Computed values

Task: estimate the DFT-r2SCAN result for CuDy2P2 (P63/mmc, No. 194) (remark: 4f moments left out).
Answer: magnetic moment 0.00 Bohr magnetons per atom

Task: estimate the DFT-r2SCAN result for HgAuCs3 (R3c, No. 161).
Answer: volume 59.2 Å³/atom

Q: What does DFT-HSE06 give for NaAsSe2 (Cc, No. 9)?
A: The calculated Eg is 1.85 eV.
In the lab, NaAsSe2 (Pc) shows a band gap of 1.75 eV (powder, optical absorption edge).

Task: estimate the r2SCAN+rVV10 result for Mn3GeTe4 (R-3m).
Answer: largest local moment 4.37 μB, magnetisation μ0M 0.00 T and energy advantage of parallel spin alignment over the best alternative arrangement -111 meV per magnetic atom

Q: What does DFT-r2SCAN give for NbS (I41md)?
A: The ΔE vs. competing phases is 69 meV per atom and the total DOS at the Fermi energy is 0.52 per eV per atom.

Q: What does r2SCAN+rVV10 give for Ti5AlC3H (R3m, No. 160)?
A: The mass density is 4.37 g/cm3, the E_coh is 6.22 eV per atom and the total DOS at the Fermi energy is 0.458 per eV per atom.

Task: estimate the DFT-r2SCAN result for ZnAu3 (I4/mmm, No. 139).
Answer: heat of formation -0.13 eV per atom

Q: What does DFT-HSE06 give for KSbS2 (C2/c, No. 15)?
A: The calculated Eg is 2.34 eV.
In the lab, it shows a band gap of 1.67 eV (polycrystal, 300 K, database entry flagged as not calculated).

Task: estimate the DFT-r2SCAN result for AgF (Pm-3m, No. 221).
Answer: mass density 7.99 g/cm3, E_coh 3.02 eV per atom and total DOS at the Fermi energy 0.02 per eV per atom
As measured, AgF (Fm-3m) has a density of 7.076 g/cm³ (293 K) and a cohesive energy of 571 kJ/mol, or 2.96 eV per atom (heats of formation).

Q: What does DFT-r2SCAN give for CdTh3C (Pm-3m, No. 221)?
A: The mass density is 10.30 g/cm3, the ΔE vs. competing phases is 22 meV per atom, the E_coh is 5.55 eV per atom and the total DOS at the Fermi energy is 0.62 per eV per atom.

Q: What does DFT-r2SCAN give for MgCa2PN (Pmm2, No. 25)?
A: The calculated minimum direct band gap is 0.19 eV.

Q: What does r2SCAN, of the electrons alone, at long wavelengths give for ThGeSiN4 (I-4, No. 82)?
A: The optical index n is 2.394 and the birefringence δ is 0.074.

Task: estimate the DFT-r2SCAN result for Li4Ge5O12 (C2/c, No. 15).
Answer: magnetic moment 0.00 Bohr magnetons per atom

Q: What does DFT-r2SCAN give for anti-NiAs-type NbN?
A: The electrical resistivity due to phonon scattering at 300 K in the direction of highest conductivity, calculated with r²SCAN is 15.24 uOhm cm.

Task: estimate the DFT-HSE06 result for WRbO3F (Cm, No. 8).
Answer: calculated Eg 2.81 eV

Task: estimate the DD-r2SCANH with spin-orbit coupling result for CdBeS4C4N4 (C2, No. 5).
Answer: calculated Eg 7.28 eV